crystal & space group & case & measured & method & remark & electron affinity [eV] \\
\hline
indium gallium sulfide In2GaS3 & - & nanosheet & - & DFT-PBE & - & 4.4 \\
cadmium mercury telluride CdHgTe2 & R3m & (11-20) surface plane, 9.4 Å thick & - & DFT (LDA) & - & 4.5 \\
orthorhombic GeS & Pnma & nanosheet, 2-layer & GeS (Pnma): electron affinity 4.11 eV (photoemission ionisation energy minus band gap) & DFT (LDA) & - & 3.6 \\
Sc2CSe & R-3m & (11-20) surface, 7.0 Å film & - & DFT-PBEsol & - & 3.3 \\
M-YTaO4 & - & (010) surface plane, 5.5 Å thick & - & BLYP & - & 2.7 \\
CsGaS2-mC16 & C2/c & (001) surface, 13.8 Å film & - & PBEsol+D3 & - & 2.2 \\
Pt3S3Te2Se & - & sheet & - & LDA+SOC & doubtful & 4.2 \\
rocksalt SrTe & - & (110) surface plane, 11.7 Å thick & SrTe (Fm-3m): electron affinity 2.4 eV (temperature dependence of conductivity and thermionic emission) & DFT-PBEsol & - & 2.7 \\
tetragonal ZrO2 & - & (100) surface plane, 9.1 Å thick & ZrO2 (phase not stated): electron affinity 2.07 eV & DFT-PBE & - & 2.2 \\
In3GaTe2Se2 & Cm & nanosheet, 2-layer & - & DFT-HSE06 & doubtful & 4.2 \\
HfZr2S6 & P-3m1 & (11-20) surface, 4.7 Å film & - & DFT-PBEsol & - & 5.0 \\
Cd3Hg2S4Se & R3m & (11-20) surface plane, 8.5 Å thick & - & PBEsol+D3 & - & 4.3 \\